Calculations on hexagonal CdS with Stillinger-Weber (force field) yield a Voigt–Reuss–Hill shear modulus of 41.72 GPa, a polycrystalline Young's modulus (Hill) of 101.9 GPa, an elastic tensor component C11 of 118.8 GPa, an elastic tensor component C12 of 34.37 GPa, an elastic tensor component C13 of 30.01 GPa and an elastic tensor component C33 of 123.2 GPa. When it is measured, the shear modulus is 15 GPa (hexagonal, polycrystal, 293 K), the Young's modulus is 42 GPa (hexagonal, 293 K, polycrystal average from single-crystal data), the C11 is 90.7 GPa, the C12 is 54.6 GPa (hexagonal, single crystal, 298 K), the C13 is 46.2 GPa (single crystal, 298 K) and the C33 is 93.8 GPa.

Calculations on L12 Pt3Fe (Pm-3m) with EAM (force field) (remark: not the ground state) yield a Voigt–Reuss–Hill shear modulus of 78.42 GPa, a polycrystalline Young's modulus (Hill) of 214.8 GPa, an elastic tensor component C11 of 346.4 GPa, an elastic tensor component C12 of 239.4 GPa and an elastic tensor component C44 of 101.3 GPa.

With SevenNet-l3i5 (machine-learned potential), we obtain for rhombohedral ScBi2GaO6 (R3) a Voigt–Reuss–Hill shear modulus of 47.99 GPa, a polycrystalline Young's modulus (Hill) of 124.5 GPa, an elastic tensor component C11 of 202.4 GPa, an elastic tensor component C12 of 103.8 GPa, an elastic tensor component C13 of 49.27 GPa and an elastic tensor component C33 of 141.8 GPa.

Calculations on rhombohedral Bi2FeAlO6 (R3) with GGA-PBEsol yield a Voigt–Reuss–Hill shear modulus of 55.40 GPa, a polycrystalline Young's modulus (Hill) of 145.0 GPa, an elastic tensor component C11 of 255.7 GPa, an elastic tensor component C12 of 131.7 GPa, an elastic tensor component C13 of 59.03 GPa and an elastic tensor component C33 of 173.8 GPa.

Calculations on rhombohedral Nb5C2N3 (R-3m) with PET-OMat-S (machine-learned potential) yield a Voigt–Reuss–Hill shear modulus of 123.7 GPa, a polycrystalline Young's modulus (Hill) of 323.2 GPa, an elastic tensor component C11 of 428.7 GPa, an elastic tensor component C12 of 181.2 GPa, an elastic tensor component C13 of 221.0 GPa and an elastic tensor component C33 of 401.5 GPa.

Calculations on sphalerite (ZnS) with CHGNet 0.3.0 (machine-learned potential) yield a Voigt–Reuss–Hill shear modulus of 15.73 GPa, a polycrystalline Young's modulus (Hill) of 43.15 GPa, an elastic tensor component C11 of 70.53 GPa, an elastic tensor component C12 of 48.83 GPa, an elastic tensor component C44 of 20.18 GPa and a Poisson's ratio (Voigt–Reuss–Hill average) of 0.372. In experiments on ZnS (F-43m), the shear modulus is 31.2 GPa (β), the Young's modulus is 74.5 GPa (Cleartran), the C11 is 104.6 GPa (zincblende, 300 K), the C12 is 65.3 GPa (zincblende, 300 K), the C44 is 46.2 GPa (cubic ZnS structure) and the Poisson's ratio is 0.31 (cubic, polycrystal, 293 K).

With GFN1-xTB (tight binding), we obtain for zinc-blende GaN (F-43m) a Voigt–Reuss–Hill shear modulus of 54.47 GPa, a polycrystalline Young's modulus (Hill) of 137.7 GPa, an elastic tensor component C11 of 147.4 GPa, an elastic tensor component C12 of 72.34 GPa, an elastic tensor component C44 of 69.88 GPa and a Poisson's ratio (Voigt–Reuss–Hill average) of 0.264. As measured, it has a C11 of 285 GPa (4.7 K, picosecond acoustics). As measured, GaN (F-43m) has a Young's modulus of 293 GPa (film, Berkovich nanoindentation), a C12 of 149 GPa (film, 515 nm, 295 K, surface Brillouin scattering) and a C44 of 157.7 GPa (film, 515 nm, 295 K, surface Brillouin scattering). As measured, GaN (P63mc) has a shear modulus of 120 GPa (isotropic average) and a Poisson's ratio of 0.18 (single crystal, 298 K).

Calculations on hexagonal MoSeTe (P63mc) with MACE-MPA-0+D3(BJ) (machine-learned potential) yield a Voigt–Reuss–Hill shear modulus of 26.67 GPa, a polycrystalline Young's modulus (Hill) of 67.77 GPa, an elastic tensor component C11 of 129.9 GPa, an elastic tensor component C12 of 32.75 GPa, an elastic tensor component C13 of 21.12 GPa and an elastic tensor component C33 of 63.15 GPa.

Calculations on tetragonal Ba2GaTaN4 (P4mm) with MACE-MPA-0+D3(BJ) (machine-learned potential) yield a Voigt–Reuss–Hill shear modulus of 40.02 GPa, a polycrystalline Young's modulus (Hill) of 107.2 GPa, an elastic tensor component C11 of 161.7 GPa, an elastic tensor component C12 of 133.1 GPa, an elastic tensor component C13 of 65.97 GPa and an elastic tensor component C33 of 162.7 GPa.

Calculations on γ-Ge2SiN4 with MACE-MPA-0 (machine-learned potential) yield a Voigt–Reuss–Hill shear modulus of 194.3 GPa, a polycrystalline Young's modulus (Hill) of 454.9 GPa, an elastic tensor component C11 of 403.5 GPa, an elastic tensor component C12 of 143.4 GPa, an elastic tensor component C44 of 254.3 GPa and a Poisson's ratio (Voigt–Reuss–Hill average) of 0.171.

With LDA, we obtain for tetragonal GeS2 (P42/nmc) a Voigt–Reuss–Hill shear modulus of 21.31 GPa and a polycrystalline Young's modulus (Hill) of 54.54 GPa. In the lab, GeS2 (amorphous) shows a shear modulus of 8.9 GPa and a Young's modulus of 20 GPa.

Calculations on orthorhombic Al2ZrO5 (Cmcm) with MACE-MPA-0 (machine-learned potential) yield a Voigt–Reuss–Hill shear modulus of 72.43 GPa, a polycrystalline Young's modulus (Hill) of 187.7 GPa, a Poisson's ratio (Voigt–Reuss–Hill average) of 0.296, a longitudinal acoustic velocity (polycrystalline average) of 7.858 km s⁻¹, a transverse elastic wave velocity in the polycrystal of 4.232 km s⁻¹ and a Debye characteristic temperature from elastic data of 622.1 K.